Crystal & Space group & Case & Method & Remark & Result & experimental value \\
\hline
ordered In₀.₅Ga₀.₅Te & I222 & +1% equibiaxial strain in (100) & PBE & - & d_max from In to its first coordination shell 3.610 Å; ε⊥ (normal to the (100) plane) -0.441 % & - \\
CsGeClI₂ & Pmmm & - & PBE & - & vt (polycrystal) 1.485 km s⁻¹; ΘD (elastic) 144.7 K & - \\
ordered In₀.₅Ga₀.₅S₀.₅Te₀.₂₅Se₀.₂₅ & P3 & - & rev-vdW-DF2 & doubtful: it includes the strain energy of another functional's geometry & formation energy -0.51 eV/atom & - \\
trigonal elemental selenium & P3₂21 & +2.4% equibiaxial strain in (112̄0) & PBE+D3(BJ) & - & average volume per atom 25.0 Å³/atom & unstrained Se (P3121): volume = 27.26 Å³/atom (diffraction) \\
Mo3Ir & Pmm2 & on the lattice of Ru3Ir & LDA & - & DOS near EF (about ±0.2 eV) 1.028 states/eV per atom & - \\
Cd₄P₂Se & P6̄m2 & constrained to the Cd₄As₂Se lattice & LDA & - & DOS near EF (about ±0.2 eV) 0.079 states/eV per atom & - \\
Li2TaNbO6 & R-3 & at 12 GPa & CHGNet 0.3.0 (machine-learned potential) & - & average volume per atom 10.2 Å³/atom & - \\
Hf3NbAlSi3 & Pm & - & PET-OMAD-S (machine-learned potential) & - & average volume per atom 16.8 Å³/atom & - \\
ordered Cd₀.₅Zn₀.₅O & P6̄m2 & - & PBE & - & average volume per atom 14.1 Å³/atom & - \\
Ta3NbO10 & Pmm2 & +3% uniaxial strain along [001] & PET-OMat-S (machine-learned potential) & - & average volume per atom 13.0 Å³/atom & - \\
NiNb2O6 & P-1 & - & vdW-DF-C09 & - & net spin moment 0.22 Bohr magnetons per atom & - \\
ZrSi2-type hafnium disilicide & - & - & r²SCAN & - & formation energy -0.56 eV/atom & - \\